Simulation summary

| Formula | Space group | System | Functional | Remark | Result | experimental value |
|---|---|---|---|---|---|---|
| Cs2PbSnBr6 | Fm-3m | -0.8% uniaxial strain along [001] | PBEsol | - | volume per atom 39 Å^3/atom | - |
| GeSiZr2 | Pmmm | - | PBE | without LO-TO splitting | ω_max(Γ) 316 cm-1 | - |
| MnSe | I-4m2 | -2% biaxial strain in the (110) plane | SCAN | - | largest single-site spin moment (m_max) 4.161 μB | - |
| Al2In4N5P | Cm | biaxial ε_∥ = +3.6%, (001) plane | r2SCAN+rVV10 | - | theoretical electronic band gap 0.0 eV | - |
| FeHSe2 | Cmcm | - | TPSS | doubtful: it includes the strain energy of another functional's geometry | formation enthalpy 0.0 eV/atom | - |
| Ba2ZrTiO6 | P4/mmm | +1.5% shear strain between [001] and [110] | PBE | - | avg. NN distance r_NN 2.204 angstrom; smallest first-neighbour distance of oxygen 1.998 angstrom; d_max from O to its first coordination shell 2.125 angstrom | - |
| CdSe2Zn | Pmc21 | - | HSE06@PBE | - | theoretical E_g^dir 1.623 eV | CdSe2Zn (alloy, F-43m): band gap = 2.1 eV (experimental value quoted from Adachi's 2009 compilation) |
| lithium metagermanate (Li2GeO3) | Cmc21 | biaxial ε_∥ = -0.5%, (010) plane | r²SCAN | - | m_e* 0.53 m₀ | - |
| rock-salt zinc sulfide | - | - | r2SCAN+rVV10 | doubtful: the gap is so narrow that the bands may be crossed or inverted | theoretical E_g^dir 2.762 eV | ZnS (cubic, F-43m): band gap = 3.8 eV (single crystal) |
| AsIn4PSb2 | P3m1 | - | MACE-MPA-0+D3(BJ) (machine-learned potential) | - | volume per atom 31 Å^3/atom | - |
| MgO5SiSn | Amm2 | ε_[001] = +1.6%, uniaxial | r2SCAN+SOC | - | volume per atom 11 Å^3/atom | - |
| α-titanium aluminum carbide 312 | - | - | PET-OMat-S (machine-learned potential) | - | volume per atom 13 Å^3/atom | - |
| S8Se2Sn4Zr | P3m1 | biaxial ε_∥ = +0.5%, (0001) plane | HSE06@PBE | - | theoretical E_g^dir 1.929 eV | - |
| CuAu-type GaInP2 | - | - | PBEsol | - | lowest q = 0 optical phonon frequency ν_opt (minus sign if imaginary) 79.10 cm-1 | - |
| BiLiSn | F-43m | - | PET-OMat-S (machine-learned potential) | - | formation enthalpy -0.1 eV/atom | - |
| PtS4Zr | P2/m | biaxial ε_∥ = -0.8%, (100) plane | PBE+D3(BJ)-ATM | - | volume per atom 20 Å^3/atom | - |
| Ru3Si | Fm-3m | - | PBEsol | - | magnetization M 0.4 μB/atom | - |
| AuCuIn | Imma | - | PET-MAD-S 1.6 (machine-learned potential) | - | lowest q = 0 optical phonon frequency ν_opt (minus sign if imaginary) -42.01 cm-1 | - |
| galena (PbS) | Fm-3m | started as rocksalt | PBE | - | compression modulus 51 GPa | bulk modulus = 52.9 GPa |
| Co3CuNi2 | P-3m1 | - | rev-vdW-DF2 | - | formation enthalpy 0.0 eV/atom | - |
| Cu2InAlO4 | P-3m1 | - | r2SCAN+D3(BJ) | - | Voigt–Reuss–Hill shear modulus 52.44 GPa; VRH Young's modulus 141.9 GPa; elastic stiffness constant C11 216.6 GPa; elastic stiffness constant C12 92.47 GPa; elastic stiffness constant C13 112.8 GPa | - |
| Mg4GeSiO8 | P3m1 | +3% biaxial strain in the (0001) plane | PBEsol | - | theoretical electronic band gap 3.6 eV | - |
| GdInPt4 | F-43m | - | PBEsol | - | DOS within ~0.2 eV of E_F 0.569 states/eV per atom; near-E_F spin polarization -1.34 %; largest single-site spin moment (m_max) 6.917 μB | - |
| GeO2Zn | P4/nmm | - | LDA | - | theoretical electronic band gap 1.1 eV | - |
| lead iron tantalate (Pb2FeTaO6) | P4/mmm | biaxial ε_∥ = +1%, (100) plane | PBE | - | lattice parameter c 8.330 angstrom; mass per unit volume 9.333 g/cm3; avg. NN distance r_NN 2.133 angstrom; smallest first-neighbour distance of oxygen 1.981 angstrom; d_max from O to its first coordination shell 2.158 angstrom; ε_⊥ (normal to the (100) plane) -0.617 % | - |
| AuO4Pr2 | I4/mmm | - | SevenNet-l3i5 (machine-learned potential) | without LO-TO splitting | ω_max(Γ) 499 cm-1 | - |
| Cd2SeTe | P-6m2 | - | optB86b-vdW | - | DOS within ~0.2 eV of E_F 0.164 states/eV per atom; ⟨v_F⟩ 3.936 10⁵ m/s | - |
| NbMo2 | P-3m1 | - | PET-OMat-S (machine-learned potential) | - | formation enthalpy -0.1 eV/atom | - |
| CaF2-type cobalt disilicide | - | at 1.5 gigapascals | PBEsol | - | DOS within ~0.2 eV of E_F 0.336 states/eV per atom; ⟨v_F⟩ 7.592 10⁵ m/s | - |
| BIn2Sb3 | I-4m2 | - | r²SCAN | - | DOS within ~0.2 eV of E_F 0.097 states/eV per atom | - |
| Al3GaN6Y2 | Cm | - | MACE-MPA-0+D3(BJ) (machine-learned potential) | without LO-TO splitting | ω_max(Γ) 718 cm-1 | - |
| β-AuCd | - | biaxial ε_∥ = +0.8%, (001) plane | revPBE | - | DOS within ~0.2 eV of E_F 0.251 states/eV per atom; ⟨v_F⟩ 15.27 10⁵ m/s; strain energy per atom 0.841 meV atom⁻¹; mean in-plane normal stress in the tension-positive convention 0.642 GPa | - |